- tetragonal TlZnSr4 (space group P4/mmm, No. 123): HSE06 hybrid DFT (remark: without LO-TO splitting) highest optical phonon frequency at Γ 115 cm^-1
- Au5Ag (space group P-62m), +0.75% shear strain between [0001] and [11-20]: HSE06 hybrid DFT theoretical energy gap 0.00 eV
- Sc5Co4Ni (space group P4/mmm), +2.4% uniaxial strain along [100], other dimensions held: GGA-PBEsol net spin moment 0.09 Bohr magnetons per atom
- Ga2TaAsO8 (space group Cmmm): HSE06 hybrid DFT atomic volume 10.2 Å³/atom
- Ta6MoRh (space group Cmmm): HSE06 hybrid DFT DOS within ~0.2 eV of E_F 0.573 states/eV per atom
- 3R-copper aluminum oxide, ε_biax = +1% in the (10-10) plane: DFT-LDA strain energy E_s 3.073 meV per atom, half-trace of the in-plane stress tensor (compression negative) 5.045 GPa
- trigonal ordered Mg0.5Zn0.5O (space group P3m1, No. 156), (0001) plane strained biaxially by +2%, remaining dimensions unchanged: TASK theoretical E_g^dir 3.057 eV; vs expt.: Mg0.5Zn0.5O (alloy, P63mc): band gap = 4.5 eV (film)
- antiperovskite potassium auride oxide: WC theoretical energy gap 0.52 eV